Calculated properties

r2SCAN predicts that ordered AlSb<sub>0.75</sub>As<sub>0.25</sub> (R-3m) (at p = 6 GPa) has an atomic volume of 20.6 A^3/atom.
HSE06 predicts that CaPdAuP2 (I-4m2) has an atomic volume of 17.7 A^3/atom.
vdW-DF3-opt1 gives CoSi<sub>2</sub> (cobalt disilicide) (I4/mcm) an atomic volume of 12.0 A^3/atom. Experiment gives CoSi2 (Fm-3m) a volume of 12.87 Å³/atom (diffraction).
optPBE-vdW gives AlB<sub>2</sub>N<sub>3</sub> (Imm2) (-1% strain applied along the [010] axis) an atomic volume of 7.4 A^3/atom.
PBEsol gives PtAl6Ge2 (P-62m) an atomic volume of 16.7 A^3/atom.
optB88-vdW gives Ga<sub>3</sub>Ru<sub>2</sub> (I4/mmm) (+1.5% strain applied along the [100] axis) an atomic volume of 14.6 A^3/atom.
PET-OMAD-S (machine-learned potential) predicts that ordered In<sub>0.8</sub>Ga<sub>0.2</sub>As<sub>0.8</sub>Sb<sub>0.2</sub> (I-4m2) ((001) in-plane biaxial strain of -0.75%) has an atomic volume of 28.1 A^3/atom.
Stillinger-Weber (force field) gives ordered CdS<sub>0.25</sub>Se<sub>0.25</sub>Te<sub>0.5</sub> (P3m1) an atomic volume of 29.9 A^3/atom.
rVV10 gives cubic barium metastannate (Pm-3m) an atomic volume of 14.7 A^3/atom. In the lab, it shows a volume of 13.87 Å³/atom (diffraction).
r2SCAN gives GaSe (Fm-3m) an atomic volume of 20.5 A^3/atom. Measurements on GaSe (P63/mmc) find a volume of 24.24 Å³/atom (diffraction).
PET-OMat-S (machine-learned potential) gives BiTe2 (C2/m) an atomic volume of 35.7 A^3/atom.
r2SCAN predicts that Ga2Al2P3Sb (R3m) has an atomic volume of 22.4 A^3/atom.
LDA gives WLuN<sub>3</sub> (P2<sub>1</sub>/m) an atomic volume of 14.1 A^3/atom.
r2SCAN predicts that AlB2P3 (P3m1) (at 4 GPa) has an atomic volume of 14.0 A^3/atom.
PBEsol predicts that InLa<sub>2</sub>Ge (Fm-3m) has an atomic volume of 27.4 A^3/atom.
r2SCAN predicts that Sc<sub>2</sub>SeO (R-3m) has an atomic volume of 15.3 A^3/atom.